Task: estimate the PET-OMAD-S (machine-learned potential) result for Sc$_4$PSe$_3$ [Pm$\bar{3}$m, cubic] (+2% biaxial strain in the (111) plane).
Answer: mean atomic volume 20 Å³/atom

Q: What does PET-OMat-S (machine-learned potential) give for HfRu3N4 [Pm-3m]?
A: The mean atomic volume is 10 Å³/atom.

Task: estimate the r2SCAN+rVV10 result for NaSnCl$_3$ [Cmc2$_1$, orthorhombic].
Answer: mean atomic volume 27 Å³/atom

Task: estimate the MACE-MPA-0 (machine-learned potential) result for SrNa$_2$SiSSe$_3$ [Cm, monoclinic].
Answer: mean atomic volume 25 Å³/atom

Task: estimate the LAK result for LiAg$_2$NbS$_4$ [P$\bar{4}$2m, tetragonal].
Answer: mean atomic volume 29 Å³/atom

Task: estimate the HSE06 hybrid DFT result for CuTaO3 [R-3].
Answer: mean atomic volume 12 Å³/atom

Task: estimate the PET-MAD-S 1.6 (machine-learned potential) result for Ga2Al2N3As [P3m1].
Answer: mean atomic volume 13 Å³/atom

Measurements on SiS2 (I-42d) at ambient pressure find a volume of 21.34 Å³/atom (diffraction).
Q: What does HSE06 hybrid DFT give for SiS$_2$ [P3$_2$21, trigonal] (at 4.5 GPa)?
A: The mean atomic volume is 20 Å³/atom.

Q: What does DFT (PBEsol) give for HfZrTiN$_3$ [P3m1, trigonal]?
A: The mean atomic volume is 11 Å³/atom.

Q: What does PET-OMat-S (machine-learned potential) give for In4NAs3 [Pmm2]?
A: The mean atomic volume is 26 Å³/atom.

Q: What does r2SCAN+rVV10 give for TiSe$_3$ [P2$_1$/m, monoclinic]?
A: The mean atomic volume is 22 Å³/atom.

Experiment gives NaLiTe (Pnma) a volume of 25.07 Å³/atom (diffraction).
Q: What does PBEsol+D3(BJ) give for NaLiTe [P4/nmm, tetragonal]?
A: The mean atomic volume is 23 Å³/atom.

Experimentally, KZrF5 (P-1) has a volume of 13.64 Å³/atom (293 K, diffraction).
Task: estimate the DFT (PBEsol) result for KZrF$_5$ [Immm, orthorhombic].
Answer: mean atomic volume 20 Å³/atom

Task: estimate the r2SCAN meta-GGA result for Sr$_2$IrPtN$_2$ [Pmmm, orthorhombic].
Answer: mean atomic volume 19 Å³/atom

Q: What does r2SCAN meta-GGA give for ScCuTe2 [P-421m]?
A: The mean atomic volume is 25 Å³/atom.

Task: estimate the MACE-MPA-0 (machine-learned potential) result for FeCo$_2$AlC [P4/mmm, tetragonal] (+2% biaxial strain in the (100) plane).
Answer: mean atomic volume 11 Å³/atom

Q: What does HSE06+D3(BJ) give for Hf$_3$S$_4$Te$_2$ [P3m1, trigonal]?
A: The mean atomic volume is 23 Å³/atom.

Experiment gives SnCu (P63/mmc) a volume of 19.33 Å³/atom (diffraction).
Task: estimate the DFT (PBEsol) result for NiAs-type SnCu [P63/mmc].
Answer: mean atomic volume 18 Å³/atom

Q: What does r2SCAN meta-GGA give for V$_2$Rh$_3$ [Immm, orthorhombic] (at 8 GPa)?
A: The mean atomic volume is 13 Å³/atom.

Q: What does HSE06 hybrid DFT give for BePb$_3$STe$_3$ [R3m, rhombohedral]?
A: The mean atomic volume is 34 Å³/atom.

Q: What does PET-MAD-S 1.6 (machine-learned potential) give for Ca4Sr2TeSeS4 [#5]?
A: The mean atomic volume is 27 Å³/atom.

Q: What does rMS-RPBEl give for RbLiCdSe$_2$ [I$\bar{4}$m2, tetragonal]?
A: The mean atomic volume is 29 Å³/atom.

Q: What does TPSS give for MoCo [P4/mmm, tetragonal] (+2% biaxial strain in the (001) plane)?
A: The mean atomic volume is 13 Å³/atom.

Experiment gives unstrained CdTe (F-43m) a volume of 34.01 Å³/atom (diffraction).
Q: What does r2SCAN meta-GGA give for wurtzite CdTe (-1% uniaxial strain along [0001])?
A: The mean atomic volume is 35 Å³/atom.

Q: What does PET-OMAD-S (machine-learned potential) give for MgCdHgS$_3$ [P$\bar{4}$m2, tetragonal]?
A: The mean atomic volume is 24 Å³/atom.

Task: estimate the r2SCAN meta-GGA result for CsZnInBr$_4$Cl$_2$ [C2, monoclinic].
Answer: mean atomic volume 35 Å³/atom

Task: estimate the MS0 result for Ta3Nb2Ag [P4/mmm].
Answer: mean atomic volume 18 Å³/atom

In experiments on BAs (F-43m) at ambient pressure, the volume is 13.63 Å³/atom (diffraction).
Q: What does DFT (PBEsol) give for cubic BAs [F$\bar{4}$3m, cubic] (at 12 GPa)?
A: The mean atomic volume is 13 Å³/atom.

Q: What does PET-OMat-S (machine-learned potential) give for PbSn [R-3m]?
A: The mean atomic volume is 40 Å³/atom.

Q: What does PET-MAD-S 1.6 (machine-learned potential) give for NaZnSH [R-3m]?
A: The mean atomic volume is 17 Å³/atom.

Task: estimate the DFT-LDA result for AlRu2B2 [P4/mbm].
Answer: mean atomic volume 10 Å³/atom

Task: estimate the r2SCAN meta-GGA result for Cu$_3$WAs$_2$ [P$\bar{4}$m2, tetragonal].
Answer: mean atomic volume 15 Å³/atom